Simulation summary

MgGe2S2Se (Immm, orthorhombic) / hybrid DFT (HSE06) / calculated density: 4.332 g/cm^3 / average nearest-neighbour interatomic distance: 2.682 Å / a-axis lattice constant: 3.846 Å / unit-cell parameter b: 5.416 Å / c-axis lattice parameter: 11.51 Å / average distance from the Ge site to its 6 nearest neighbors: 2.736 Å
PdKRbBrCl3 (Pm, monoclinic) / hybrid DFT (HSE06) / Γ-point frequency of the computational cell's topmost phonon branch: 324.1 cm⁻¹ / energy of mixing ΔE_mix (reference states: RbKPdBr4 and RbKPdCl4, both in space group Pmmm): 1.135 meV/atom
BaLaNi2Bi2 (P-3m1) / HISS / bulk modulus K: 64 GPa
SnO2 (tin dioxide) (Pnma, orthorhombic) / DFT (LDA) (remark: doubtful: it includes the strain energy of another functional's geometry) / formation energy: -1.90 eV atom⁻¹ [observed: SnO2 (tetragonal, P42/mnm): formation enthalpy = -577.6 kJ/mol (298.15 K)]
ZrGe2 (zirconium digermanide) (Cmcm, orthorhombic) / DFT (r2SCAN) / electronic DOS in a window of about ±0.2 eV centered on the Fermi energy: 0.268 states/eV per atom
Ca4AsP11 (P1, triclinic) / DFT-PBEsol (remark: doubtful) / one-third of the trace of the high-frequency dielectric tensor: 12.40 / n_avg (long-wavelength limit, mean over directions): 3.521
ScCeSi (I4/mmm, tetragonal) / hybrid DFT (HSE06) / electronic DOS in a window of about ±0.2 eV centered on the Fermi energy: 0.358 states/eV per atom / spin polarisation of the electronic states near the Fermi level: 49.66 % / largest on-site spin moment: 1.205 μB [observed: ScCeSi (P-1): ordered moment = 1.51 μB (for Ce, 1.5 K, neutron powder diffraction)]
LiGaTe2 (lithium gallium telluride) (R-3m, rhombohedral) / DFT-PBEsol / wavenumber of the lowest-lying optical phonon at the Brillouin zone centre (negative if imaginary): 49.83 cm⁻¹ / ab-plane electron-phonon resistivity at 300 K: 108.4 μΩ-cm / c-axis electron-phonon resistivity at 300 K: 360.0 μΩ-cm / electron-phonon interaction constant lambda: 1.198 / mean free path of electrons at 300 K: 1.940 nm
YNa2SbSe4 (P2/m, monoclinic) / DFT (r2SCAN) / calculated smallest direct gap: 1.657 eV
TaTl2RbO4 (Cm, monoclinic) / hybrid DFT (HSE06) / cell volume per atom: 23.2 Å³/atom
PtIrPr (Imma, orthorhombic), [100] axis strained uniaxially by -3% / DFT-PBEsol (remark: doubtful) / electronic DOS in a window of about ±0.2 eV centered on the Fermi energy: 2.528 states/eV per atom / largest on-site spin moment: 1.975 μB / strain energy Es: 12.84 meV/atom / uniaxial stress (tension positive): -7.779 GPa
Zn2CdSe2Te (P3m1, trigonal) / DFT (r2SCAN) / formation energy: -0.66 eV atom⁻¹
TaNb2Pt3Al6 (Cmmm) / HISS / electronic DOS in a window of about ±0.4 eV centered on the Fermi energy: 0.338 states/eV per atom
ScRbTe2 (P63/mmc, hexagonal) / hybrid DFT (HSE06) / calculated E_gap: 1.68 eV
W2InScO8 (P-3m1, trigonal) / SCAN (remark: doubtful: the result may owe much to the strain of another method's geometry) / calculated E_gap: 4.11 eV
ZnS (P3m1), -1% biaxial strain in the (10-10) plane / hybrid DFT (HSE06) / calculated E_gap: 3.36 eV [observed: unstrained ZnS (sphalerite, F-43m): band gap = 3.7 eV (0 K)]